We ran revPBE on 1T-tin(IV) selenide (P3̄m1, no. 164) (remark: it relaxed far from the starting structure) and found that its formation energy is -0.32 eV/atom. In experiments on it, the formation enthalpy is -124.7 kJ/mol, or -0.4308 eV/atom (298 K).
We ran DFT (PBE) on alpha-yttrium trialuminide and found that its formation energy is -0.44 eV/atom. When it is measured, the formation enthalpy is -185.6 kJ/mol (Calvet calorimetry).
When orthorhombic RbTiO(AsO₄) (rubidium titanyl arsenate) (Pna2₁, no. 33) is calculated with r2SCAN meta-GGA, the atomization energy per atom is 5.16 eV/atom.
When hexagonal Al1 C3 Ta4 (P6₃/mmc, no. 194) is calculated with r2SCANh, the C33 is 398 GPa, the C44 is 189 GPa and the C66 is 154 GPa.
We ran LC-ωPBE on vacancy-ordered double perovskite Rb2SnBr6 (Fm-3m) (on the r2SCAN+rVV10 structure) and found that its computed energy band gap is 7.18 eV.
We ran B3LYP on B2 HfRu (Pm-3m) and found that its a is 3.263 Å. Experimentally, it has a = 3.225 Å (diffraction).
We ran r2SCAN+rVV10 on danburite (CaSi₂B₂O₈) and found that its low-frequency dielectric constant is 6.9. In experiments on it, the static permittivity is 6.74 (by parallel-plate capacitance, on a single crystal).
When Tl3VS4 (I-43m) is calculated with optB86b-vdW, the formation energy is -0.65 eV/atom.
We ran RPBE on matlockite-type barium fluoride chloride and found that its computed energy band gap is 5.66 eV.
When spinel CdFe2O4 (Fd-3m) is calculated with rev-vdW-DF2, the formation energy is -1.27 eV/atom. Experimentally, it has a formation enthalpy of -1065 kJ/mol (298 K).
We ran HSE06 hybrid DFT on monoclinic Al4 Ba1 Se7 (Pc, no. 7) and found that its a is 7.689 Å, its cell length b is 6.584 Å, its unit-cell edge length c is 14.902 Å and its β is 120.88 degrees.
We ran r2SCAN0 on SnF4 (I4/mmm) and found that its computed smallest direct band-gap energy E_g,dir is 7.41 eV.
When orthorhombic MoBr₃ (molybdenum tribromide) (Pmmn, no. 59) is calculated with BEEF-vdW, the computed energy band gap is 1.54 eV.
We ran r2SCAN with independent particles and r2SCAN's gap on tetragonal Sr₂CuO₂Cl₂ (strontium copper oxychloride) (I4/mmm, no. 139) (with r2SCAN cell and atomic positions) and found that its optical dielectric constant is 5.40. Experimentally, it has an electronic permittivity of 3.8 (quoted experimental value).
We ran revPBE on monoclinic LiNb₃O₈ (lithium triniobate) (P2₁/c, no. 14) and found that its a is 7.666 Å, its cell length b is 5.098 Å, its unit-cell edge length c is 15.660 Å and its β is 106.64 degrees. When LiNb3O8 (P21/c) is measured, a = 7.459, b = 5.034, c = 15.27 Å (crystal structure determination, on the paper's own axes).
When monoclinic Bi₂Mo₃O₁₂ (dibismuth trimolybdenum dodecaoxide) (P2₁/c, no. 14) is calculated with DFT (PBE) (remark: it relaxed far from the starting structure), the a is 7.581 Å, the cell length b is 12.081 Å, the unit-cell edge length c is 11.919 Å and the β is 108.13 degrees.
We ran r2SCAN meta-GGA on tetragonal Cl3 Cs1 In1 (I4/m, no. 87) and found that its a is 17.081 Å and its unit-cell edge length c is 11.098 Å.
When rock salt uranium monoxide is calculated with r2SCAN+D3, the magnetic moment per atom is 1.06 Bohr magnetons per atom.
When K2Si2O5 (Cc) is calculated with HSEsol, the a is 16.508 Å, the cell length b is 11.190 Å, the unit-cell edge length c is 9.938 Å and the β is 116.67 degrees.
We ran HSE06, corrected for spin-orbit coupling on Ba2YbTaO6 (Fm-3m) and found that its formation energy is -3.23 eV/atom.
We ran optB88-vdW on defect chalcopyrite HgGa2Se4 (I-4) and found that its a is 5.817 Å and its unit-cell edge length c is 10.964 Å. When it is measured, a = 5.71 Å.
When cubic NaBrO₃ (sodium bromate) (P2₁3, no. 198) is calculated with rev-vdW-DF2, the a is 6.694 Å. In the lab, it shows a = 6.71 Å (gamma-irradiated to 14.84 Mrad, X-ray symmetric focusing camera).
When half-Heusler TiPtSn (with r2SCAN cell and atomic positions) is calculated with diffusion Monte Carlo, the atomization energy per atom is 5.27 eV/atom.
When fluorite TbO2 (Fm-3m) (4f electrons in the valence) is calculated with r2SCAN meta-GGA (remark: in its own antiferromagnetic order), the magnetic moment per atom is 0.00 Bohr magnetons per atom.